DFT results

Crystal, Symmetry, System, Functional, Remark, Result, lab value
K3CeP2S8, P21/c, -, PBEsol, -, magnetic moment 0.1 μB per atom, -
wurtzite CuH, -, +2.4% isotropic strain within the (0001) plane, PBEsol, -, volume 8 Å³ per atom, unstrained CuH (P63mc): volume = 8.36 Å³/atom (diffraction)
AgPd2Zn, Fm-3m, -, HSE06, -, formation energy -0.4 eV per atom, -
Fe6Mn3PdNi2, P4/mmm, -, PBEsol, doubtful, elastic constant C13 140.4 GPa; elastic constant C33 300.5 GPa; elastic constant C44 157.2 GPa; largest spin moment on one atom 2.017 μB; Poisson's ratio (Hill average) 0.247; longitudinal speed of sound in a polycrystal 6.239 km/s, -
K2NaLaF6, P4/mcc, -, r2SCAN, -, electron effective mass 0.58 electron masses, -
Rb2PbTe2, Ibam, +1.5% isotropic strain within the (001) plane, HSE06, -, volume 49 Å³ per atom, -
InPbTe2, P4/mmm, -, PBEsol, -, density of states within about 0.2 eV of the Fermi level 0.408 states/eV per atom, -
CO2, P42/mnm, at a pressure of 2 GPa, r2SCAN+D3(BJ), without LO-TO splitting, highest zone-center phonon 2375 cm⁻¹, "CO2 (alpha-CO2 (cubic), Pa-3): highest zone-centre phonon = 2344 cm⁻¹ (film, 65 K, infrared transmission spectroscopy)"
B4N3P, Amm2, -, rSCAN, -, calculated band gap 0.8 eV, -
DyAgCu4, F-43m, +2% isotropic strain within the (111) plane, PET-OMat-S (machine-learned potential), -, "energy relative to the unstrained cell 4.818 meV/atom; mean in-plane stress, positive in tension 2.502 GPa", -
Pb4CdS2Se3, R-3m, -, PET-OMat-S (machine-learned potential), -, volume 28 Å³ per atom, -
Ba3Mg2Cu2As4, P-3m1, -1% uniaxial strain along [11-20], r2SCAN, -, volume 26 Å³ per atom, -
La2Ni3MnGa4, P-4m2, -, r2SCAN, -, transverse speed of sound in a polycrystal 1.897 km/s; elastic Debye temperature 243.2 K, -
Zr8Co3Cu, C222, +0.5% isotropic strain within the (010) plane, r2SCAN, -, volume 18 Å³ per atom, -
Cs2Hg2Se3, C2/m, -, HSE06, -, mean distance from the Se site to its first shell of neighbours 2.731 Å, -
Pb5HgS4Se2, P-6m2, -, HSE06, -, calculated smallest direct gap 1.750 eV, -
C4H3OsO4P, Cc, -, r2SCAN+D3(BJ), -, electron effective mass 3.52 electron masses, -
ZrAu4, I4/m, -, PET-OMAD-S (machine-learned potential), without LO-TO splitting, highest zone-center phonon 176 cm⁻¹, -
Ti3Ni4Ge2Si2, Immm, +1% isotropic strain within the (001) plane, r2SCAN, -, lattice constant a 3.767 Å; lattice constant b 6.397 Å; lattice constant c 12.22 Å; density 6.537 g/cm³; mean distance to the nearest neighbour 2.402 Å; shortest distance from Si to its first shell of neighbours 2.306 Å, -
Fe2Pt, C2/m, -, PBEsol+DMFT, -, largest lasting moment of a d shell in the paramagnet 2.495 μB; largest instantaneous moment of a d shell 2.751 μB, -
chalcopyrite CuAlSe2, -, -1% [001] uniaxial strain, PBEsol, -, electron effective mass 0.11 electron masses, -
La3NiAl3Ge2, P-62m, -, MACE-MPA-0 (machine-learned potential), -, elastic constant C44 66.33 GPa; Poisson's ratio (Hill average) 0.285; longitudinal speed of sound in a polycrystal 4.391 km/s; transverse speed of sound in a polycrystal 2.408 km/s; elastic Debye temperature 284.6 K, -
Sr3Sc2HfO9, P-3m1, -, r2SCAN, -, density of states within about 0.4 eV of the Fermi level 0.710 states/eV per atom, -
Sr2Ni2As2N, C2/m, "uniaxial ε_[001] = +2%, ε_⊥ = 0", HSE06, -, density of states within about 0.2 eV of the Fermi level 0.431 states/eV per atom, -